DFT results

When MnIrCoGe (space group #216) (external pressure of 12 GPa) is calculated with LAK, the net magnetic moment is 1.26 μB/atom.
We ran DFT-LDA on Fe₂Pd₃Ag (space group #123) and found that its net magnetic moment is 1.11 μB/atom.
When CuCl₃ (space group #12) is calculated with HSE06+D3(BJ) (remark: not the ground state), the net magnetic moment is 0.50 μB/atom.
When RuPt₃Ni₂ (space group #156) is calculated with rMS-RPBEl, the net magnetic moment is 0.40 μB/atom.
When DyRuAsO (space group #129) is calculated with HSE, the net magnetic moment is 1.25 μB/atom.
When Mn₃Ir (space group #221) is calculated with LAK, the net magnetic moment is 3.24 μB/atom.
When CoFI (space group #11) is calculated with rVV10, the net magnetic moment is 0.98 μB/atom.
We ran r2SCAN+rVV10 on MnZn₃Te₄ (space group #111) ((110) plane strained biaxially by -0.8%) and found that its net magnetic moment is 0.00 μB/atom.
When Mn₂FeMoO₆ (space group #146) is calculated with GGA-PBEsol (remark: doubtful), the net magnetic moment is 0.97 μB/atom.
When TiNi₂Si₂ (space group #127) (lattice parameters set to MoNi₂Si₂ values) is calculated with DFT-LDA (remark: doubtful), the net magnetic moment is 0.01 μB/atom.
We ran PBEsol+U on Cu₂NiSiO₄ (space group #10) (uniaxially strained by +1.6% along [001]) and found that its net magnetic moment is 0.25 μB/atom.
We ran GGA-PBEsol on Sr2Mn2OSe2F2 (space group I4/mmm) and found that its net magnetic moment is 0.00 μB/atom.
When Ta₃Cr (space group #223) (lattice parameters set to Mo₃Cr values) is calculated with DFT-LDA, the net magnetic moment is 0.00 μB/atom.
We ran vdW-DF-cx on MnPt8 (space group I4/mmm) and found that its net magnetic moment is 0.50 μB/atom.
When K₂MnCl₅Br (space group #107) is calculated with r2SCAN0, the net magnetic moment is 0.33 μB/atom.
We ran r²SCAN on TiV2Mn3 (space group P4/mmm) (remark: doubtful) and found that its net magnetic moment is 0.21 μB/atom.
When Ba₂RuAlO₆ (space group #225) (sheared by +3% between the [110] and [001] axes) is calculated with r²SCAN (remark: not the ground state), the net magnetic moment is 0.30 μB/atom.
We ran vdW-DF-cx on Mn₂FeB₂ (space group #65) and found that its net magnetic moment is 1.11 μB/atom.
We ran GGA-PBEsol on InTiAl2Sb4 (space group I-4) and found that its net magnetic moment is 0.12 μB/atom.
When Ca₂Co₃Zn (space group #166) is calculated with r²SCAN, the net magnetic moment is 0.62 μB/atom.
When rutile molybdenum dioxide is calculated with SCAN+rVV10, the net magnetic moment is 0.67 μB/atom.
When GdFe₂Si₂ (space group #139) is calculated with LDA (VWN), the net magnetic moment is 1.41 μB/atom.
When BaFeZnF₆ (space group #149) is calculated with M05-2X, the net magnetic moment is 0.44 μB/atom.
When MnFe2Si (space group Fm-3m) is calculated with WC, the net magnetic moment is 0.75 μB/atom. Measurements on it find a saturation moment per atom of 0.575 μB (saturation magnetization).
When Co₄SiGe (space group #123) is calculated with HISS (remark: doubtful: the cells may be in different spin or electronic states, so their differences needn't come from the stated change), the net magnetic moment is 1.28 μB/atom.
When VFeCoGa (space group #216) ((001) plane strained biaxially by +0.8%) is calculated with r²SCAN (remark: doubtful), the net magnetic moment is 0.27 μB/atom.
When Fr₂MoAuI₆ (space group #225) is calculated with B1WC, the net magnetic moment is 0.30 μB/atom.
We ran GGA-PBEsol on corundum V2O3 (space group R-3c) (-2% biaxial strain in the (11-20) plane) and found that its net magnetic moment is 0.43 μB/atom.
When Heusler TiCo2Al (space group Fm-3m) (+3.6% biaxial strain in the (001) plane) is calculated with HSE (remark: doubtful), the net magnetic moment is 0.26 μB/atom. As measured, unstrained TiCo2Al (Fm-3m) has a saturation moment per atom of 0.177 μB (at 4.2 or 5 K).
When MgV₂Br₆ (space group #12) (lattice parameters set to MgV₂Cl₆ values) is calculated with HSE06+D3(BJ), the net magnetic moment is 0.67 μB/atom.
We ran r2SCAN-L on BaVF₆ (space group #166) and found that its net magnetic moment is 0.12 μB/atom.
When VCrPt₄ (space group #47) (uniaxial [010] strain of +3%, laterally clamped) is calculated with GGA-PBEsol, the net magnetic moment is 0.16 μB/atom.